{"formula": "ordered ZrGe0.5Si0.5S", "sg": "#115", "case": "biaxial ε_∥ = +0.8%, (001) plane", "xc": "PET-OMat-S (machine-learned potential)", "remark": "without LO-TO splitting", "highest optical phonon frequency at Γ [cm^-1]": 307}
{"formula": "rock-salt NaF", "case": "at 4 GPa", "xc": "r2SCAN meta-GGA", "cell parameter a [angstrom]": 4.481, "density ρ [g cm⁻³]": 3.100, "average nearest-neighbor distance ⟨d_NN⟩ [angstrom]": 2.240, "shortest Na–X distance (X in the first shell) [angstrom]": 2.240, "d_max from Na to its first coordination shell [angstrom]": 2.240, "volumetric strain [%]": -6.473, "measured": "NaF (Fm-3m) at ambient pressure: a = 4.62 Å (298 K, x-ray diffraction); NaF (NaCl structure, Fm-3m) at ambient pressure: density = 2.8045 g/cm³ (295 K)"}
{"formula": "Hf2ZrTiSi4", "sg": "Pm", "case": "+4.5% biaxial strain in the (001) plane", "xc": "DFT (PBEsol)", "mean density of states in a window of roughly ±0.2 eV centred on E_F [states/eV per atom]": 0.299, "elastic strain energy [meV per atom]": 53.49, "mean biaxial stress (tension positive) [GPa]": 10.96}
{"formula": "tetragonal LaOF", "xc": "PET-OMat-S+D3(BJ) (machine-learned potential)", "mean atomic volume [Å³ per atom]": 15.9, "measured": "volume = 16.32 Å³/atom (diffraction)"}
{"formula": "Zr2SbN2", "sg": "#139", "case": "at 2 GPa", "xc": "r2SCAN meta-GGA", "lowest Γ-point phonon frequency excluding acoustic modes (imaginary reported as negative) [cm^-1]": 38.32}
{"formula": "NbWMo2", "sg": "Fm-3m", "xc": "DFT (PBEsol)", "remark": "without LO-TO splitting", "highest optical phonon frequency at Γ [cm^-1]": 251}
{"formula": "Bi5SbSe6", "sg": "P3m1", "case": "+2.25% shear strain between [1-100] and [0001]", "xc": "PBE+D3(BJ)", "average nearest-neighbor distance ⟨d_NN⟩ [angstrom]": 2.912, "shortest Se–X distance (X in the first shell) [angstrom]": 2.813, "d_max from Se to its first coordination shell [angstrom]": 3.094}
{"formula": "LiY6Ag", "sg": "#187", "xc": "SevenNet-l3i5 (machine-learned potential)", "enthalpy of formation [eV/atom]": 0.08}
{"formula": "cubic PrO2", "xc": "DFT (PBEsol)", "lowest Γ-point phonon frequency excluding acoustic modes (imaginary reported as negative) [cm^-1]": 291.1}
{"formula": "NbTi", "sg": "Pm-3m", "xc": "rVV10", "remark": "without LO-TO splitting", "highest optical phonon frequency at Γ [cm^-1]": 216}
{"formula": "ordered Sn0.25Si0.25Ge0.5", "sg": "#156", "xc": "WC", "mean density of states in a window of roughly ±0.2 eV centred on E_F [states/eV per atom]": 0.063}
{"formula": "Pb2HfSnO6", "sg": "#99", "case": "biaxial ε_∥ = +0.5%, (001) plane", "xc": "PET-OMAD-S (machine-learned potential)", "elastic strain energy [meV per atom]": 0.545, "mean biaxial stress (tension positive) [GPa]": 1.254}